Simulation summary

compound, space group, case, experiment, theory, result
ordered Hg0.75Zn0.25Se0.5Te0.5, R3m, "(11-20) surface plane, 11.0 Å thin film", -, HSE06, computed smallest direct gap 1.202 eV
ZnAg2Sr, R3m, "(11-20) surface plane, 9.1 Å thin film", -, rev-vdW-DF2, work function 3.67 eV
InGa3Al4As8, Pm, "neutral As vacancy (site 7 of 8), 64-atom cell", -, r2SCAN, mean outward shift of the defect site's first shell of neighbours -0.232 Å; largest shift of a host atom 0.972 Å
cubic double perovskite strontium aluminum niobate, -, -, "a = 7.779 Å (295 K, X-ray powder diffraction)", r2SCAN, lattice constant a 7.787 Å
Cr2GaC (chromium gallium carbide), R-3m, "(11-20) surface plane, 5.7 Å thin film", -, HSE12, density of states within about 0.2 eV of the Fermi level 0.157 states/eV per atom; spin polarisation near the Fermi level 4.36 %; largest spin moment on one atom 2.756 μB
ordered Zr0.75Ti0.25O2, Cmmm, "(010) surface plane, 10.2 Å thin film", -, PBEsol, ionization energy 6.82 eV
TiV2O5, Cmcm, "(010) surface plane, 9.6 Å thin film", -, HSE12, electron affinity 3.38 eV
Bi6Y5La, C2/m, "(010) surface plane, 6.7 Å thin film", -, PBEsol, surface energy 1.12 J/m²